LaTiO₃ (P3m1, trigonal); MACE-MPA-0 (machine-learned potential); V/N: 13.6 A^3/atom [experiment: LaTiO3 (Pm-3m): volume = 12.05 Å³/atom (diffraction)]
ordered Cs₀.₅K₀.₅Br (P3̄m1, trigonal); DFT (r2SCAN); frequency of the lowest Γ-point optical mode (negative values denote imaginary frequencies): 53.61 cm⁻¹
Lu₄PdCd (F4̄3m, cubic); WC (remark: doubtful: it includes the strain energy of another functional's geometry); ΔEf: -0.46 eV/atom
orthorhombic ZnSiN₂ (Pna2₁, orthorhombic), +1% biaxial strain in the (001) plane, other dimensions held; PBEsol+D3; CBM effective mass: 0.32 m₀
SiGe3 (P-4m2), -2% biaxial strain in the (001) plane; hybrid DFT (HSE06); calculated bandgap energy: 0.83 eV
NbMoS2Se2 (P-6m2), +1.5% biaxial strain in the (0001) plane; rev-vdW-DF2; density of states N(E) averaged over approximately EF ± 0.2 eV: 0.522 states/eV per atom; energy relative to the unstrained structure: 5.712 meV per atom; average in-plane stress (tensile positive): 3.134 GPa
Be₅Fe₂Al₄ (C2/m, monoclinic), +2.4% biaxial strain in the (001) plane; PET-OMat-S (machine-learned potential); energy relative to the unstrained structure: 11.72 meV per atom; average in-plane stress (tensile positive): 6.650 GPa
Ge₂BiSbTe₅ (R3m, rhombohedral), -0.5% biaxial strain in the (0001) plane; DFT (LDA); energy relative to the unstrained structure: 0.396 meV per atom; average in-plane stress (tensile positive): -0.434 GPa
NiAl (R3̄m, rhombohedral), +1.6% biaxial strain in the (0001) plane, other dimensions held; EAM (force field); energy relative to the unstrained structure: 6.604 meV per atom; average in-plane stress (tensile positive): 5.111 GPa
TiNbO₄ (Pmn2₁, orthorhombic), +2.4% biaxial strain in the (100) plane; DFT (PBEsol) (remark: doubtful); density of states N(E) averaged over approximately EF ± 0.4 eV: 0.377 states/eV per atom
Ag3Ni3In2Sb2 (Pmm2); LAK (remark: doubtful: it includes the strain energy of another functional's geometry); ΔEf: 0.17 eV/atom
NaNbO3 (Amm2); DFT (PBEsol); ΔEf: -2.59 eV/atom [experiment: NaNbO3 (Pbcm): formation enthalpy = -1315.9 kJ/mol (298 K)]
WMoS₂Se₂ (Cm, monoclinic), +0.75% biaxial strain in the (100) plane; PBE+D3(BJ); V/N: 18.8 A^3/atom
BaPbSi₂O₆ (Amm2, orthorhombic); SCAN (remark: doubtful); orientationally averaged effective hole mass (harmonic average): 1.061 m₀
Mn2CuCoGe2 (P-6m2); DFT (PBE); net magnetic moment μ: 1.01 Bohr magnetons per atom
Cs4MnAs2Cl12 (R-3m); DFT (PBEsol) (remark: without LO-TO splitting); top zone-centre optical mode: 321 cm⁻¹
Ti₂CSi (R3̄m, rhombohedral), -1.6% biaxial strain in the (0001) plane; SevenNet-l3i5 (machine-learned potential); energy relative to the unstrained structure: 6.031 meV per atom; average in-plane stress (tensile positive): -4.786 GPa
MgTlVO₄ (Pnma, orthorhombic); PBE+U; net magnetic moment μ: 0.00 Bohr magnetons per atom
CoPt2Ni (P3m1), -3% biaxial strain in the (0001) plane; WC; calculated bandgap energy: 0.00 eV
BaHgO2 (R-3m); PBE+D3(BJ); arithmetic mean of the Voigt and Reuss shear moduli: 11.31 GPa; VRH-averaged elastic modulus E: 31.46 GPa; C11: 60.36 GPa; C12: 27.62 GPa; C13: 39.14 GPa
NbNi4Sn (F-43m); DFT (r2SCAN); net magnetic moment μ: 0.19 Bohr magnetons per atom
CaMg₄Y (F4̄3m, cubic); DFT (PBEsol); length of lattice vector a: 8.577 Å; ρ: 2.382 g/cm³; average distance from each atom to its closest neighbor: 3.195 Å
1T-RhTe₂ (P3̄m1, trigonal), +1.2% biaxial strain in the (0001) plane; DFT (PBE); V/N: 26.5 A^3/atom [experiment: unstrained RhTe2 (Pa-3): volume = 22.27 Å³/atom (diffraction)]
HfTaMoC₃ (P3m1, trigonal); DFT (r2SCAN); density of states N(E) averaged over approximately EF ± 0.4 eV: 0.362 states/eV per atom